## carborundum (SiC) (Imm2), +2.25% biaxial strain in the (110) plane
DFT (PBE) results
lattice constant a: 3.085 Å
lattice constant b: 3.166 Å
lattice constant c: 4.478 Å

## WMoSe4 (C2/m), two-dimensional (2D) nanosheet, 2 layers thick
DFT-LDA results
calculated smallest direct gap: 1.460 eV
observed: bulk WMoSe4 (alloy, P63/mmc): smallest direct gap 1.56 eV (optical absorption at room temperature)

## Sc2InN3, thin film exposing the (001) face, roughly 10 Å in thickness, corresponding to a {110} face of the cubic parent
DFT (PBE) results
ionization potential: 3.71 eV

## PdNiSi4 (R-3m)
DFT (PBEsol) results
lattice constant a: 3.938 Å
lattice constant c: 19.41 Å